Computed values

Compound, Symmetry, System, Method, Remark, Atomic volume [A^3/atom], measured
monoclinic In3 N6 Sc2 Y1, "C2/m, No. 12", +1.5% (010) biaxial strain, PET-MAD-S 1.6 (machine-learned potential), -, 12.8, -
cubic Co1 Mo1 W2, "Fm-3m, No. 225", +0.8% axial strain in the [111] direction, PBEsol, -, 14.4, -
trigonal C1 Mo1 N3 Ta1 W2, "P3m1, No. 156", -, SevenNet-l3i5 (machine-learned potential), -, 10.5, -
cubic Cr1 Ga6 La1 Sm1, "F-43m, No. 216", -, PBE, -, 20.1, -
β-Zr2N2S, -, -, PBEsol, -, 14.2, volume = 14.47 Å³/atom (diffraction)
CdZnS2, P3m1, -0.5% biaxial strain in the (0001) plane, PBEsol, -, 21.8, -
Cd4Se3S, Pm-3m, +2% biaxial strain in the (001) plane, PET-OMAD-S (machine-learned potential), -, 22.3, -
wurtzite AlN, P63mc, at 3 GPa, MEAM (force field), -, 10.3, AlN (P63mc) at ambient pressure: volume = 10.43 Å³/atom (diffraction)
orthorhombic Br1 Ga1 S1, "Pmmn, No. 59", -2.4% axial strain in the [010] direction, SevenNet-0+D3(BJ) (machine-learned potential), -, 23.4, -
monoclinic Hf2 S8 Ti1 Zr1, "P2/m, No. 10", -1% (001) biaxial strain, PBE+D3(BJ), -, 20.4, -
rhombohedral Cr1 N1 Si1 Ti1, "R3m, No. 160", +1% (0001) biaxial strain, PBEsol, -, 11.5, -
tetragonal Ge1 Si5 Ti1 W2, "I4mm, No. 107", -, PBEsol, -, 13.8, -
tetragonal Cd4 La1 Ni2, "P4_2/mnm, No. 136", -, PBE, -, 20.4, -
orthorhombic Hf1 N2 Ti1, "Pmmn, No. 59", -, PBEsol, -, 10.4, -
orthorhombic Pb2 Se1 Te1, "Pmc2_1, No. 26", +3% (100) biaxial strain, GFN1-xTB (tight binding), -, 30.1, -
Ba2ZrTiO6, Fm-3m, -, r2SCAN, -, 13.7, -
rhombohedral Al1 Hg1 O2, "R-3m, No. 166", -, PET-OMAD-S (machine-learned potential), -, 11.4, -
rhombohedral C1 Hg1 Te2, "R3m, No. 160", -, rev-vdW-DF2, -, 24.1, -
tetragonal Ba2 Br3 Cl3 Cs2, "P-4m2, No. 115", -, MACE-MPA-0 (machine-learned potential), -, 47.0, -
tetragonal Br1 Cs2 I5 Si1, "I4mm, No. 107", -, LDA, -, 36.5, -
Sn2CSi5, Cmm2, -2% uniaxial strain along [100], WC, -, 20.3, -
cubic Ce1 F6 Tl3, "Fm-3m, No. 225", at 1.5 GPa, PBEsol, -, 21.6, -
cubic Ni2 Pd1 Sn1, "F-43m, No. 216", -, PBE, -, 14.4, -
SnSSe, C2, -, PET-OMAD-S (machine-learned potential), -, 24.4, -
cubic C4 Hf1 Zr3, "Pm-3m, No. 221", -, r2SCAN, -, 12.9, -
rock-salt VC, Fm-3m, -, AM05, -, 8.8, volume = 9.14 Å³/atom (diffraction)
monoclinic Al1 N4 Sc3, "C2/m, No. 12", -1.6% (001) biaxial strain, r2SCAN, -, 10.4, -
FeSi-type OsSi, -, -, MACE-MPA-0 (machine-learned potential), -, 13.5, volume = 13.22 Å³/atom (diffraction)
WSeTe, P-6m2, -, rev-vdW-DF2, -, 22.9, -
NbWAl6, P4/mmm, at 4 GPa, r2SCAN+SOC, -, 14.9, -
rhombohedral Ga1 O3 Sc1, "R3c, No. 161", -1.6% axial strain in the [11-20] direction, PBE, -, 11.0, -
tetragonal Co1 Cu1 Mg14 O16, "P4/mmm, No. 123", -, LDA, doubtful, 8.9, -